Simulation summary

crystal & space group & case & measured & method & remark & result \\
\hline
AgTaF6 & P42/mcm & (001) surface, ending in half a plane of Ag over 2 F, from the bulk band edges & - & HSE06 hybrid DFT & - & electron affinity (EA) 2.99 eV \\
tetragonal ThPS & No. 129 & (100) face, ThPS-terminated, with ThPS beneath & - & r2SCAN meta-GGA & - & Th surface-atom displacement along the outward normal, referenced to the slab center -0.19 Å; P surface-atom displacement along the outward normal, referenced to the slab center 0.23 Å; S surface-atom displacement along the outward normal, referenced to the slab center -0.04 Å \\
orthorhombic Y₃Mg₂Ir₂PdZn & No. 38 & (001) face, terminated by a half layer of Zn, with 2 Y beneath & - & r2SCAN meta-GGA & - & workfunction 2.82 eV \\
tetragonal MgNiO₂ & No. 141 & (001) face, MgNiO₂-terminated, with MgNiO₂ beneath & - & r²SCAN+U & - & E_CBM − E_SS (lowest unoccupied surface state) 0.55 eV; directionally averaged tensile surface stress 3.6 N/m \\
monoclinic Mg₂Sn₂As₃P & No. 5 & Sn-site vacancy, in the growth that favours it most & - & r²SCAN+rVV10 with HSE06 band edges & further charges may be stable & formation energy at the VBM for charge state +2 1.68 eV; formation energy at the VBM for charge state +1 1.84 eV; formation energy at the VBM for charge state 0 2.13 eV; formation energy at the VBM for charge state -1 3.80 eV; formation energy at the VBM for charge state -2 5.32 eV; formation energy at the VBM for charge state -3 7.40 eV \\
tetragonal KLi₂AsSe₄ & No. 121 & Se-site vacancy & - & r²SCAN+rVV10 with HSE06 band edges & further charges may be stable & (+/0) level relative to the valence band maximum 0.35 eV; (+/0) level's depth below the conduction band minimum 1.44 eV \\
hexagonal UPtAl & No. 189 & (0001) face, U₃Pt-terminated, with Pt₂Al₃ beneath & - & r2SCAN meta-GGA & - & workfunction 3.18 eV \\
β-Ga2O3 & C2/m & Be on Ga's site next to Be on Ga's site & - & HSE06 hybrid DFT & the host may rearrange around Be_Ga–Be_Ga(+2); the host may rearrange around Be_Ga–Be_Ga(+1) & (2+/+) level relative to the valence band maximum 0.47 eV; (2+/+) level's depth below the conduction band minimum 3.71 eV \\
orthorhombic V₂B₃ & No. 63 & dilute B-site N & - & r2SCAN meta-GGA & with a chemical potential of -0.4 eV for the replaced atom & solution energy E_sol (elemental solute reference) 1.26 eV \\
MgB2C2 & Pnnm & (011) surface, ending in C over B & - & r2SCAN meta-GGA & - & directionally averaged tensile surface stress -0.9 N/m \\
SrRuO3 & I4/mcm & dilute Si solute & - & r2SCAN meta-GGA & it replaces Ru & E_sol at the solubility limit 1.81 eV; volume change ΔV -11.1 Å³ per solute atom \\
trigonal AlAsO₄ & No. 152 & - & volume = 13.63 Å³/atom (293 K, diffraction) & r2SCAN meta-GGA & - & V/N 13.8 Å^3/atom \\
3C-SiC & - & V_{Si}-mediated P_{Si} diffusion, charge state 0, unpaired electrons: 1 & - & CCSD(T) embedded in RPA+ & The program warned of lost_moment; The region's orbitals weren't clearly set apart from the rest in both structures, so the two regions may not be alike; this method missed its lab check & migration energy barrier for 3D percolation 5.31 eV \\
SnGeS3 & P21/c & S on Sn's site & - & r²SCAN+rVV10 with HSE06 band edges & further charges may be stable & number of singly occupied orbitals in the +2 charge state 0.00; number of singly occupied orbitals in the +1 charge state 1; number of singly occupied orbitals in the 0 charge state 0.00 \\
orthorhombic YMgInS₄ & No. 74 & Mg-site Li & - & r²SCAN with HSE06 band edges & - & emission FWHM at 300 K for electron capture in charge state 0 0.45 eV \\
beta-Si3N4 & P63/m & O on N's site next to interstitial O & - & HSE06 hybrid DFT & - & magnetic moment (q = 0) 1 Bohr magnetons; magnetic moment (q = -1) 0 Bohr magnetons; magnetic moment (q = -3) 0 Bohr magnetons \\
La4Pd3Si & Pmm2 & (001) surface, ending in La over Pd, Pd, La and La and, on the other side, ending in La over Pd & - & r2SCAN meta-GGA & - & mean specific surface energy 0.69 J/m²; average tensile surface stress (τ_11 + τ_22)/2 1.3 N/m \\
2H-WSe₂ & - & complex of a Se-site vacancy and a Se-site vacancy & - & r2SCAN meta-GGA & at or just beyond a band edge in HSE06 & (−/2−) level relative to the valence band maximum 1.28 eV \\
monoclinic CaTe₃O₈ & No. 15 & interstitial H, in the growth that favours it most & - & r²SCAN with HSE06 band edges & further charges may be stable & formation energy at the VBM for charge state +1 -1.48 eV; formation energy at the VBM for charge state -1 3.82 eV \\
BaB6 & Pm-3m & (100) surface, ending in B over 4 B & work function = 3.4 eV ((100) face, 300 K, field-emission retarding potential) & r2SCAN meta-GGA & - & workfunction 4.37 eV \\
TmAgSe2 & P212121 & interstitial H & - & HSE06 hybrid DFT & 4f levels left out & (+/−) level relative to the valence band maximum 1.14 eV; (+/−) level's depth below the conduction band minimum 0.91 eV \\
trigonal BaZn₂V₂O₈ & No. 147 & (10-10) face, terminated by a half layer of Ba, with O beneath & - & r2SCAN meta-GGA & - & position of filled surface states above the valence band edge 0.33 eV; E_CBM − E_SS (lowest unoccupied surface state) 0.24 eV; directionally averaged tensile surface stress 0.1 N/m \\
orthorhombic SiS₂ & No. 72 & - & volume = 24.96 Å³/atom (diffraction) & r²SCAN+rVV10 & - & V/N 24.3 Å^3/atom \\
Ba2YTaO6 & Fm-3m & Ta vacancy & - & r²SCAN with HSE06 band edges & The perfect crystal gains by a distortion that a defect or a carrier set off in another calculation, so it is probably unstable at 0 K, and these numbers are for the undistorted form & E_ZPL (electron capture, initial charge -1) 2.70 eV; Franck–Condon relaxation energy on electron trapping by the -1 charge state 2.89 eV; mean phonon energy of the q → q − 1 electron-capture transition with q = -1 36 meV; lower bound on the Huang–Rhys factor S for electron capture in charge state -1 80.2; classical activation energy for non-radiative electron capture by a centre of charge -1 0.00 eV \\